First-principles data

Compound, Space group, Theory, Remark, Maximum zone-center phonon frequency (no LO-TO splitting) [cm⁻¹], measured
Y₃AlS₆, Cmc2₁, r²SCAN, without LO-TO splitting, 465, -
diaboleite (Pb₂Cu(OH)₄Cl₂), -, r2SCAN+rVV10, without LO-TO splitting, 3626, highest zone-centre phonon 3525 cm⁻¹ (Raman microprobe at 633 nm)
Co₇O₂(AsO₆)(AsO₄), Imma, r2SCAN+U, without LO-TO splitting, 811, -
monteponite (cadmium monoxide), -, r²SCAN, without LO-TO splitting, 264, "highest zone-centre phonon 262 cm⁻¹ (rocksalt, infrared measurements)"